Computed values

compound & space group & system & functional & remark & theoretical bandgap [eV] & expt. \\
\hline
Bi4O7 & Cmcm & treated as non-magnetic & r2SCAN+rVV10 & - & 0.88 & Bi4O7 (P-1): band gap 1.82 eV (powder, UV-vis diffuse reflectance) \\
CsTl(NO3)2 & R3m & - & DD-r2SCANH with spin-orbit coupling & - & 6.90 & - \\
Ba2PtCl2 & P-3m1 & - & HSE06 hybrid DFT & - & 3.11 & - \\
Cs2Hg2BiSb & Pmm2 & - & HSE06 hybrid DFT & - & 0.00 & - \\
GaSbO4 & Pmc2_1 & - & HSE06 hybrid DFT & - & 3.65 & - \\
Hg3In2Se6 & C2 & - & HSE06 hybrid DFT & - & 0.88 & - \\
TiBe12 & I4/mmm & - & r2SCAN meta-GGA & - & 0.00 & - \\
Sm2SiO4Te & Pbcm & - & r2SCAN meta-GGA & 4f levels left out & 2.39 & - \\
Al2B3O6N & P6_3mc & - & HSE06 hybrid DFT & - & 8.71 & - \\
Lu7Ni2Te2 & Imm2 & - & r2SCAN+rVV10 & - & 0.00 & - \\
CoSbSe & Pmn21 & - & r2SCAN+rVV10 & - & 0.00 & - \\
RhTeBr & C2/m & - & HSE06 hybrid DFT & - & 1.46 & - \\
Cs3Ir2Br9 & P6_3/mmc & - & HSE06 hybrid DFT & - & 2.84 & - \\
MgGa(CN2)N & P3m1 & - & HSE06 hybrid DFT & - & 3.69 & - \\
Ga4GeSiS4 & P3m1 & - & HSE06 hybrid DFT & - & 1.36 & - \\
BaIn2Br4 & Pmmn & - & HSE06 hybrid DFT & - & 2.08 & - \\
BiTeCl & P6_3mc & - & HSE06 hybrid DFT & - & 1.81 & band gap 0.77 eV (an absorption edge that doping may raise slightly, at 5 K, by infrared transmission, on thin flakes) \\
TaNCl & P2_1/m & - & r2SCAN meta-GGA & - & 0.00 & - \\
La2O2(SO4) & C2/c & - & r2SCAN+rVV10 & - & 5.28 & band gap 5.3 eV (monoclinic) \\
layered LiRhO2 & - & - & GW (G₀W₀@r2SCAN) & - & 3.14 & - \\
SrBePH & P3m1 & - & r2SCAN meta-GGA & - & 1.75 & - \\
K2Be2O3 & R-3m & - & r2SCAN+rVV10 & - & 2.71 & - \\
CsSb5Te8 & C2/m & - & HSE06 hybrid DFT & - & 0.61 & - \\
BaAu2H4 & P6/mmm & - & r2SCAN meta-GGA & - & 0.00 & - \\
SrHCl & P4/nmm & - & r2SCAN meta-GGA & - & 4.41 & - \\
Nd2ThN3 & I4/mmm & - & DFT (PBEsol) & 4f levels left out & 0.00 & - \\
Pb2InNbO6 & Imm2 & - & HSE06 hybrid DFT & - & 3.91 & - \\
Pb2ZrTiO6 & Cm & - & HSE06 hybrid DFT & - & 3.85 & - \\
Li2InSn2 & I4/mmm & - & r2SCAN meta-GGA & - & 0.00 & - \\
brucite Mg(OH)2 & - & - & HSE06 hybrid DFT & - & 6.22 & - \\
stannite CuZn2InSe4 & - & - & r2SCAN+rVV10 & - & 0.72 & - \\
TlI & Fm-3m & - & r2SCAN+rVV10 & - & 2.26 & TlI (Cmcm): band gap 2.79 eV \\